Calculated properties

monoclinic ZnCsBr3 (C2/m, #12), (110) facet, thickness t = 7.7 Å | hybrid DFT (HSE06) | surface energy: 0.08 J/m²
alpha-gallium nitride, Au incorporated on the Ga sublattice, 25% Au-doped | TM (remark: doubtful) | net spin moment of the cell: 0.139 μB | largest spin moment on one atom: 0.061 μB
Mg2Cd2ZnTe5 (I-4m2) | r²SCAN+D3(BJ) | formation energy: -0.72 eV per atom
hexagonal RuY3Ba (P6_3/mmc, #194) | PET-OMAD-S (machine-learned potential) | bulk modulus: 35 GPa
orthorhombic ordered In0.4Al0.6Sb (Imm2, #44), (010) facet, thickness t = 11.1 Å | hybrid DFT (HSE06) | theoretical smallest direct gap: 1.690 eV
tetragonal Ni5Ru4V4 (I4/m, #87), (100) facet, thickness t = 4.6 Å | DFT (r2SCAN) | density of states within about 0.2 eV of the Fermi level: 0.929 states/eV per atom
tetragonal Ti3Si2 (P4/mbm, #127) | MS2 | density of states within about 0.4 eV of the Fermi level: 0.769 states/eV per atom
rhombohedral Ir3La8 (R-3, #148), (0001) facet, thickness t = 12.2 Å | BLYP | theoretical band gap: 0.00 eV
IrPd7 (Fm-3m), Co substituting for Ir, 1 in 4 | DFT-PBEsol (remark: doubtful) | density of states within about 0.4 eV of the Fermi level: 1.637 states/eV per atom
tetragonal Be2CaN2 (I4/mcm, #140) | hybrid DFT (HSE06) | theoretical smallest direct gap: 3.778 eV
tetragonal Zn2CdSTe2 (I-4m2, #119) | PET-OMAD-S (machine-learned potential) | formation energy: -0.46 eV per atom
orthorhombic Ag5Au6Ge (Immm, #71), neutral Ag on the Au site (next to 6 Ag, 4 Au and 2 Ge), 36 atoms per supercell, pure elements as reference | vdW-DF-C09 (remark: doubtful: it includes the strain energy of another functional's geometry) | formation energy: 0.05 eV
trigonal Pt2TaS3Se3 (P3m1, #156), neutral missing S atom (site 2 of 3), 36 atoms per supercell, pure elements as reference | HSE06+D3(BJ) (remark: doubtful: it includes the strain energy of another functional's geometry) | formation energy: 2.55 eV
rhombohedral Sn2Zn3CdO8 (R-3m, #166), neutral Cd on the Sn site, 28-atom supercell | hybrid DFT (HSE06) | theoretical widest gap near the Fermi level: 0.750 eV | theoretical gap between filled and empty levels: 0.731 eV | net spin moment of the cell: 2 μB | largest spin moment on one atom: 0.486 μB
HfTiBr6 (P-31m) | MS-PBEl (remark: doubtful: it includes the strain energy of another functional's geometry) | formation energy: -1.33 eV per atom
VMoS4, neutral vanadium on the Mo site in a sheet, 36-atom supercell | DFT (LDA) | density of states within about 0.4 eV of the Fermi level: 0.557 states/eV per atom
trigonal Ti10Si7 (P-31m, #162), Al incorporated on the Si sublattice (12-fold site), 1 out of 14 | DFT (LDA) (remark: doubtful: it includes the strain energy of another functional's geometry) | substitution energy: 1.28 eV
YZnAsO (R-3m) | SOGGA | mean electron effective mass: 0.31 electron masses
Sc5SbSe5 (C2/m), (100) surface, 17.3 Å film | DFT-PBEsol | density of states within about 0.2 eV of the Fermi level: 0.438 states/eV per atom
A15 AuZr3 (Pm-3n, #223) | OFR2 | volume: 20.5 Å³ per atom [experimental value: volume 20.64 Å³/atom (diffraction)]
BaAuGe, (11-20) film, about 9 Å thick (on the ordered crystal's own axes), with Sr for the outermost Ba | DFT-PBEsol | density of states within about 0.2 eV of the Fermi level: 0.943 states/eV per atom
monoclinic Cd3Mg2S2Se3 (Cm, #8), (010) facet, thickness t = 8.4 Å | HISS | ionization potential: 6.99 eV
monoclinic BiLuO4 (C2/c, #15) | PBEsol+D3(BJ) (remark: doubtful: it includes the strain energy of another functional's geometry) | formation energy: -2.05 eV per atom
CdI2-type SiS2 (P-3m1) | r²SCAN+rVV10 | lattice constant a: 3.281 Å | lattice constant c: 5.893 Å